DFT results

Compound; Symmetry; System; measured; Theory; Remark; Result
ordered Ga₀.₅Al₀.₅N; P3m1, trigonal; (11-20) surface plane, 9.5 Å film; -; DFT-LDA; -; electron affinity 3.9 eV
Si₂N₂O; Cmc2₁, orthorhombic; (010) surface plane, 8.3 Å film; -; GGA-PBE; -; electron affinity 3.6 eV
Al₃AsSb₂; Cm, monoclinic; neutral missing Al atom (next to 1 As and 3 Sb), 30-atom cell; -; GGA-PBEsol; doubtful; "net spin magnetisation per cell 0.490 μ_B; highest spin magnetic moment among all atomic sites 0.070 μ_B"
CoAl; R-3m; (10-10) surface, 5.5 Å film; bulk CoAl (Pm-3m): band gap 0 eV (metallic, no gap); GGA-PBEsol; -; calculated energy gap 0.0 eV
AlWN₂; P3m1, trigonal; (11-20) surface plane, 7.5 Å film; -; vdW-DF-C09; -; electronic density of states near the Fermi level (within about 0.2 eV) 0.176 states/eV per atom
PtZrSi; F-43m, cubic; (110) surface plane, 10.8 Å film; -; HSE06@PBE; doubtful: the step to a band edge, which was taken from another method's bands, may not hold here; electron affinity 3.5 eV
β-AlNi; -; -; volume 11.96 Å³/atom (diffraction); GGA-PBE; -; V/N 12 Å³ per atom
MoNiP₂; P6₃/mmc, hexagonal; -; -; GGA-PBEsol; -; V/N 13 Å³ per atom
NiCoSi₄; R-3m, rhombohedral; (10-10) surface plane, 5.4 Å film; -; GGA-PBEsol; -; electronic density of states near the Fermi level (within about 0.2 eV) 0.462 states/eV per atom
WRb₂Cs₂SeO₆; P3, trigonal; -; -; PET-OMat-S+D3(BJ) (machine-learned potential); -; "elastic stiffness constant C44 4.21 GPa; largest normal-mode wavenumber at the simulation cell's Brillouin-zone center 862.5 cm⁻¹; excess enthalpy over a mechanical mixture of P3 Cs₄WSeO₆ and P3 Rb₄WSeO₆ 1.183 meV/atom; ν_VRH 0.352; polycrystalline longitudinal elastic wave velocity vl 2.573 km/s; isotropic aggregate VS 1.231 km/s"
GaBPAs; R3m; neutral B-on-P antisite, 28-atom cell, from the pure elements; -; GGA-PBEsol; -; formation energy 1.9 eV
wurtzite AlAs; P63mc; (10-10) surface, 13.9 Å film; AlAs (F-43m): ionisation energy 6 eV; GGA-PBE; -; ionisation energy 5.2 eV
W₂CTa; R-3m, rhombohedral; In substituting for Ta, 1 in 7; -; GGA-PBEsol; -; ΔE_sub 0.3 eV
SnSe2; -; sheet, under +0.5% of biaxial strain in its plane; -; HSE; -; "calculated width of the largest electronic gap close to EF 1.459 eV; calculated gap between the highest occupied and lowest unoccupied levels 1.459 eV"
AlGa₃AsN₃; Pm, monoclinic; -; -; GGA-PBEsol; -; "D_calc 5.410 g/cc; average nearest-neighbor distance 1.999 angstrom; a-axis lattice constant 5.488 angstrom; unit-cell parameter b 3.333 angstrom; c-axis length 5.926 angstrom; ∠(a, c) of the conventional cell 91.42 deg"
rutile VO₂; -; -; -; WC; -; magnetic moment per atom 0.3 Bohr magnetons per atom
In4GaAs2Bi3; I-4m2; (100) surface, 4.6 Å film; -; DFT-LDA; -; electron affinity 4.4 eV
Ga₄Ni₃; C2/m, monoclinic; (001) surface plane, 9.3 Å film; -; WC; doubtful: it includes the strain energy of another functional's geometry; surface energy 1.3 J/m^2
clinopyroxene MgGeO3; C2/c; (001) surface, 7.6 Å film; -; DFT-LDA; doubtful: the cells may differ in a second way, such as a distortion that only some of them made, so their differences needn't come from the stated change; electron affinity 5.1 eV
Co₂Fe₃; Fmmm, orthorhombic; -; -; PET-OMat-S (machine-learned potential); -; incompressibility 168 GPa
Sn₂HfSe₆; C2/m, monoclinic; isolated sheet, 1 layer; -; PBE0@PBE; -; calculated direct gap Eg,dir 2.239 eV
H₂NiSO₅; C2/c, monoclinic; -; -; GGA-PBE; -; average distance from Ni to its 6 nearest neighbors 2.080 angstrom
Si3GeC2; Cc; (010) surface, 15.2 Å film; -; HSE; -; ionisation energy 5.2 eV
InSb; -; (110) surface plane, 13.8 Å film; -; r²SCAN; -; surface energy 0.4 J/m^2